We ran PBE0 on AgCuHgI4 (space group #16) ((100) plane strained biaxially by +2.4%) and found that its calculated band gap is 1.60 eV.
We ran SCAN on LaBaAlTiO6 (space group #216) (at the lattice parameters of LaPbAlTiO6) and found that its calculated band gap is 3.33 eV.
When Sc2MgO4 (space group #160) (2.5 GPa) is calculated with r2SCAN, the calculated band gap is 3.37 eV.
When zinc blende GaN is calculated with GW (G₀W₀@PBE), the calculated band gap is 2.41 eV. In experiments on it, the band gap is 3.23 eV (zincblende, direct, modulated photoreflectance).
When WGePbO6 (space group #3) (0.5 GPa) is calculated with PBE, the calculated band gap is 3.33 eV.
We ran WC on In2MgPb (space group #194) and found that its calculated band gap is 0.00 eV.
When InGa3As4 (space group P-43m) is calculated with PBEsol, the calculated band gap is 0.00 eV. In experiments on In0.25Ga0.75As (alloy, F-43m), the band gap is 1.18 eV (film, strained on GaAs, optical measurement).
When Li4Mn4PAs3 (space group #99) is calculated with PBE, the calculated band gap is 0.00 eV.
When ScNbAs2 (space group P-6m2) (at 10 GPa) is calculated with PBE, the calculated band gap is 0.00 eV.
When MgZn3O4 (space group #156) (+3% axial strain in the [0001] direction) is calculated with WC, the calculated band gap is 1.03 eV. When Mg0.25Zn0.75O (alloy, wurtzite, P63mc) is measured, the band gap is 3.8 eV (film, 300 K, optical absorption).
When W2MoReTe8 (space group #6) (+0.8% axial strain in the [100] direction) is calculated with PBE, the calculated band gap is 0.00 eV.
We ran LDA on GaP (space group #205) (at the lattice parameters of GaAs) and found that its calculated band gap is 0.00 eV. Experimentally, unstrained GaP (zincblende, F-43m) has a band gap of 2.25 eV (indirect).